Calculated properties

1. ε-FeSi (P213), -4.5% biaxial strain in the (110) plane: N12 volume 10.3 Å³/atom
2. Bi2AsSeCl (I-4m2), at 1 GPa: PET-OMat-S (machine-learned potential) volume 27.9 Å³/atom
3. LiNbRuSi (F-43m): DFT-r2SCAN volume 13.7 Å³/atom
4. Al7P2As2Sb3 (R3m): DFT-r2SCAN volume 24.9 Å³/atom
5. KLaBr4 (P4/mmm): PET-MAD-S 1.6 (machine-learned potential) volume 34.3 Å³/atom
6. Sr2SnAs2 (Immm): DFT-PBEsol volume 26.9 Å³/atom
7. ZnO (Pm-3m): rigid-ion Morse (force field) volume 8.6 Å³/atom; vs lab value: ZnO (P63mc): volume = 11.80 Å³/atom (diffraction)
8. PbCd5S4Se2 (P3m1): PET-OMat-S (machine-learned potential) volume 28.7 Å³/atom
9. MgTaRuPt (F-43m): DFT-PBEsol volume 15.4 Å³/atom
10. WMo2Ni2 (I4mm), -1.6% uniaxial strain along [001]: EAM (force field) (remark: doubtful: it relaxed to a cell whose proportions differ from the given one's by over 8%) volume 14.1 Å³/atom
11. Cs2HgSe2 (C2/m): DFT-PBEsol volume 42.1 Å³/atom; vs lab value: Cs2HgSe2 (Pbam): volume = 39.83 Å³/atom (100 K, diffraction)
12. Ta2RuCo (P4/mmm), at 8 GPa: SevenNet-l3i5 (machine-learned potential) volume 14.7 Å³/atom
13. Cu2ZnSnSSe3 (P1), -1.5% uniaxial strain along [001]: DFT-r2SCAN volume 22.1 Å³/atom
14. CaLiAs (P-6m2): DFT-PBEsol volume 20.9 Å³/atom
15. Mo3VSe3Te5 (P3m1), at 1.5 GPa: r2SCAN+rVV10 volume 23.0 Å³/atom
16. CsEuTe2 (P63/mmc), -2.4% uniaxial strain along [0001]: DFT-r2SCAN volume 42.3 Å³/atom